First-principles data

1. TiMnFe4 in F-43m: r²SCAN+rVV10 (remark: doubtful) density of states within about 0.4 eV of the Fermi energy 0.624 states/eV per atom, spin polarization near the Fermi level 1.89 %, largest on-site spin moment 3.631 μB
2. CdHfN2 in P3m1: HSE06 me* 0.25 m_0
3. Cu2SiO3 in Cmc21, Al substituting for Si, 1 in 6: MACE-MPA-0 (machine-learned potential) (remark: doubtful: it relaxed to a cell whose proportions differ from the given one's by over 8%) ΔE_sub -0.13 eV
4. CoSi4 in P3121, neutral silicon vacancy defect (site 3 of 3), silicon-rich, 30 atoms/cell: PBEsol formation energy 1.79 eV
5. MnRh2Sb in I4/mmm, (100) slab, 8.2 Å thick film: r²SCAN+rVV10 theoretical Eg 0.00 eV
6. Pt2Ni in I4/mmm, (001) slab, 5.5 Å thick film: HSE06 (remark: doubtful: the cells may be in different spin or electronic states, so their differences needn't come from the stated change) density of states within about 0.2 eV of the Fermi energy 0.316 states/eV per atom, spin polarization near the Fermi level -7.73 %, largest on-site spin moment 1.445 μB
7. Sr4AsP3F4 in Cm: HSE06 atomic volume 19.7 A^3/atom
8. CaIrO3-type magnesium metagermanate, (110) slab, 8.1 Å thick film: HISS+SOC theoretical Eg 4.68 eV [observed: bulk MgGeO3 (Pbca): optical gap 5.68 eV (polycrystal, 295 K, diffuse reflectance)]
9. ScUCo3Ge in P63mc: HSE06 theoretical Eg 0.00 eV
10. Sc3CoCu2 in Cmmm, tungsten substitutional on scandium (8-fold site), 16.7% W doping: PBEsol unit-cell parameter a 4.490 angstrom, lattice constant b 13.21 angstrom, unit cell dimension c 3.150 angstrom, ⟨dNN⟩ (dopant site, 8-fold coordination) 2.661 angstrom, atomic volume change ΔΩ/Ω0 -1.869 %
11. Ti8C5 in R-3m, Si substituting for C (site 3 of 3), 1 in 10: PBEsol ΔE_sub 3.62 eV
12. Ba2LaAu in P4mm, (110) surface, 8.3 Å film: r2SCAN surface energy γ 0.45 J/m^2
13. Cu2In2Sb in C2/m: r2SCAN unit-cell parameter a 9.321 angstrom, lattice constant b 3.877 angstrom, unit cell dimension c 6.146 angstrom
14. LaMnAl3 in Pm-3m: r2SCAN unit-cell parameter a 4.605 angstrom, ρ_calc 4.671 g/cm3, mean nearest-neighbor separation 2.494 angstrom, mean nearest-neighbour (NN) distance of lanthanum for a coordination number of 12 3.257 angstrom
15. Hf2Ti4In2C in I4/mmm, (101) slab, 14.7 Å thick film: r²SCAN+SOC density of states within about 0.2 eV of the Fermi energy 0.986 states/eV per atom
16. CsRbLa2O4 in P-6m2, (11-20) surface, 9.3 Å film: r2SCAN conduction band minimum below the vacuum level 0.60 eV
17. Pt2Au in I4/mmm, (110) surface, 5.9 Å film: r2SCAN density of states within about 0.2 eV of the Fermi energy 1.136 states/eV per atom
18. InGeTe2 in R-3m, (11-20) slab, 8.5 Å thick film: r2SCAN density of states within about 0.2 eV of the Fermi energy 0.219 states/eV per atom
19. CaPbTi2O6 in Amm2, neutral oxygen vacancy defect (site 3 of 4), 30-atom supercell, referenced to the pure elements: LDA (remark: doubtful: it includes the strain energy of another functional's geometry) formation energy 5.57 eV
20. BaHBr2 in P2/m, potassium substitutional on barium (10-fold site), 1-in-8 replacement: PET-OMat-S+D3(BJ) (machine-learned potential) ΔE_sub 3.29 eV
21. MnRhTe in F-43m, (110) slab, 6.4 Å thick film: PET-OMat-S (machine-learned potential) surface energy γ 0.80 J/m^2
22. ScPdNi2 in P4/mmm, neutral palladium vacancy defect, 32-atom supercell, referenced to the pure elements: AM05 (remark: doubtful: it includes the strain energy of another functional's geometry) formation energy 2.29 eV
23. ZrVI6 in P-31m, neutral Ar interstitial, 24-atom cell, from the pure elements: SevenNet-0+D3(BJ) (machine-learned potential) (remark: not the ground state) formation energy 0.08 eV
24. Ba2GaSe in Cmcm, (001) slab, 9.1 Å thick film: PBEsol theoretical Eg 0.00 eV
25. BaCaCuO3 in C2/m, (100) slab, 18.6 Å thick film: r2SCAN mean nearest-neighbor separation 2.122 angstrom, slab thickness between the outermost nuclei 16.42 angstrom, minimum nearest-neighbour distance 1.911 angstrom
26. NbPd14Al in P4/mmm, neutral O interstitial, 32-atom cell: r2SCAN density of states within about 0.4 eV of the Fermi energy 0.892 states/eV per atom
27. ordered HfTa1.5Nb0.5C3 in P-1, neutral native carbon interstitial, supercell size: 24 atoms: LDA density of states within about 0.4 eV of the Fermi energy 0.291 states/eV per atom
28. MgBeSe2 in Cm: PET-MAD-S 1.6+D3(BJ) (machine-learned potential) atomic volume 21.0 A^3/atom
29. Sr2Zr3O8 in C2/m, (110) slab, 5.6 Å thick film: MACE-MPA-0+D3(BJ) (machine-learned potential) surface energy γ 1.11 J/m^2
30. caesium hexachloroosmate in Fm-3m: TASK density of states within about 0.2 eV of the Fermi energy 0.824 states/eV per atom, spin polarization near the Fermi level -100 %, largest on-site spin moment 1.635 μB
31. cadmium iodide in P-3m1: HSE06+D3 theoretical direct band gap 3.465 eV [observed: CdI2 (P63mc): smallest direct gap 3.8 eV (at an unstated temperature, by optical reflectivity, on a single crystal)]
32. FePd3Au in C2/c: PBEsol+DMFT theoretical Eg 0.00 eV